{"compound": "monoclinic ordered Sc0.4In0.4Ga0.2N", "space_group": "Cm", "system": "+3% [100]/[010] shear strain", "method": "r2SCAN", "remark": "doubtful", "hole effective mass m_h* harmonically averaged over directions [m_0]": 0.501}
{"compound": "trigonal ordered Ga0.5Al0.5As", "space_group": "P3m1", "method": "PBEsol", "frequency of the lowest Γ-point optical mode (negative values denote imaginary frequencies) [cm-1]": 59.83}
{"compound": "GeSiO4", "space_group": "Pmn21", "method": "CHGNet 0.3.0 (machine-learned potential)", "frequency of the lowest Γ-point optical mode (negative values denote imaginary frequencies) [cm-1]": 158.7}
{"compound": "cubic MgPb3", "space_group": "Pm-3m", "method": "PBEsol", "remark": "doubtful", "DOS within ~0.2 eV of E_F [states/eV per atom]": 0.431, "Fermi-surface average of v_F [10⁵ m/s]": 7.027}
{"compound": "PtAuIn2Ge2", "space_group": "R-3m", "method": "PBE", "cell volume per atom [A^3/atom]": 22.0}
{"compound": "rhombohedral KYS2", "space_group": "R-3m", "system": "uniaxial strain ∥ [11-20]: +1.5%", "method": "r2SCAN", "hole effective mass m_h* harmonically averaged over directions [m_0]": 0.623, "E_strain [meV atom⁻¹]": 1.424, "uniaxial stress (tension positive) [GPa]": 1.213}
{"compound": "tetragonal Ba3HfZr2O9", "space_group": "P4/mmm", "method": "SevenNet-0+D3(BJ) (machine-learned potential)", "cell volume per atom [A^3/atom]": 15.0}
{"compound": "tetragonal MgSnO2", "space_group": "P4/mmm", "method": "MACE-MPA-0 (machine-learned potential)", "cell volume per atom [A^3/atom]": 13.9}
{"compound": "eitelite Na2MgC2O6", "system": "7.5 GPa", "method": "PET-MAD-S 1.6 (machine-learned potential)", "cell volume per atom [A^3/atom]": 9.5, "experiment": "Na2MgC2O6 (R-3) at ambient pressure: volume 10.54 Å³/atom (diffraction)"}
{"compound": "cassiterite (SnO2)", "system": "+3.6% [100]/[001] shear strain", "method": "PBEsol", "E_strain [meV atom⁻¹]": 4.397, "shear stress [GPa]": 3.197}
{"compound": "zincblende GaAs", "space_group": "F-43m", "method": "GLLB-SC", "hole effective mass m_h* harmonically averaged over directions [m_0]": 0.070, "experiment": "hole mass 0.5 m_e (averaged)"}
{"compound": "orthorhombic Cu4In3Sn", "space_group": "Pmm2", "system": "uniaxial strain ∥ [100]: +1%", "method": "PBEsol", "cell volume per atom [A^3/atom]": 17.7}
{"compound": "tetragonal Ta5Ni4P4", "space_group": "I4/m", "method": "PBE", "cell volume per atom [A^3/atom]": 13.4}
{"compound": "tetragonal CsKZnSe2", "space_group": "P-4m2", "method": "MACE-MPA-0 (machine-learned potential)", "frequency of the lowest Γ-point optical mode (negative values denote imaginary frequencies) [cm-1]": -55.75}
{"compound": "AgCu2In", "space_group": "F-43m", "method": "PBE", "DOS within ~0.2 eV of E_F [states/eV per atom]": 0.277, "Fermi-surface average of v_F [10⁵ m/s]": 12.62}
{"compound": "LiGaO2", "space_group": "P3m1", "method": "PBE", "calculated minimum vertical band gap [eV]": 0.748, "experiment": "LiGaO2 (Pna21): optical gap 5.6 eV (at an unstated temperature, on a sample made by ion exchange)"}
{"compound": "cubic Li5BiO", "space_group": "F-43m", "method": "PBEsol", "cell volume per atom [A^3/atom]": 17.1}
{"compound": "K4PtPd", "space_group": "R-3m", "method": "revPBE", "calculated band-gap energy [eV]": 0.94}
{"compound": "trigonal PtCuAl3", "space_group": "P3m1", "method": "r2SCAN", "frequency of the lowest Γ-point optical mode (negative values denote imaginary frequencies) [cm-1]": 117.9}
{"compound": "rhombohedral RuIrSi4", "space_group": "R-3m", "system": "-0.5% biaxial strain parallel to (0001)", "method": "PW91", "calculated band-gap energy [eV]": 0.00}
{"compound": "TiSnS4", "space_group": "I-4", "method": "LDA", "bulk modulus K [GPa]": 22}
{"compound": "monoclinic NiCuAl2", "space_group": "P2/m", "system": "+1% biaxial strain parallel to (001)", "method": "r2SCAN", "DOS within ~0.2 eV of E_F [states/eV per atom]": 0.346, "Fermi-surface average of v_F [10⁵ m/s]": 7.007}
{"compound": "wurtzite AlN", "system": "uniaxial strain ∥ [11-20]: +2%, transverse dimensions constant", "method": "PBE", "frequency of the lowest Γ-point optical mode (negative values denote imaginary frequencies) [cm-1]": 237.3}
{"compound": "cubic RuNi2Ge", "space_group": "Fm-3m", "system": "fixed RuNi2Sn cell", "method": "SCAN", "magnetization M [Bohr magnetons per atom]": 0.62}